First-principles data

Compound & Symmetry & Case & Functional & Remark & Calculated band gap [eV] & experiment \\
\hline
SrCuSeF & P4/nmm & - & DFT (r2SCAN) & - & 1.8 & SrCuSeF (P4/nmm): optical gap 2.8 eV (at an unstated temperature, by optical transmission, on a film) \\
Ag3Br8Cu & R-3m & at a pressure of 4 GPa & PBEsol+DMFT & - & 0.0 & - \\
Al2GeP4Sn & Fmm2 & - & DFT (PBEsol) & - & 0.0 & - \\
GeTa7 & Pm-3 & lattice parameters set to V7Ge values & hybrid DFT (HSE06) & - & 0.0 & - \\
BiCa2O6Sc & Fm-3m & - & hybrid DFT (HSE06) & - & 4.2 & - \\
PbSn2ZnS4 & P2/m & on the lattice of PbSn2ZnSe4 & vdW-DF-C09 & doubtful: the gap is so narrow that the bands may be crossed or inverted & 0.0 & - \\
CaNbO6V & P1 & - & DFT (LDA) & - & 2.6 & - \\
Na2AlBO4 & I-4 & - & PBEsol+D3 & - & 4.7 & - \\
Bi4MgSe8Zn & R3m & lattice parameters set to MgZnIn4Se8 values & r2SCAN50 & - & 2.1 & - \\
O4PbW & I41/a & lattice parameters set to CaWO4 values & LC-ωPBE & - & 8.0 & unstrained O4PbW (scheelite, I41/a): band gap 3.9 eV \\
AlAsP2Sb2 & I4/mmm & - & N12-SX & - & 0.0 & - \\
Ir2Sn2SeS & Pc & -2.4% biaxial strain in the (010) plane & hybrid DFT (HSE06) & - & 1.1 & - \\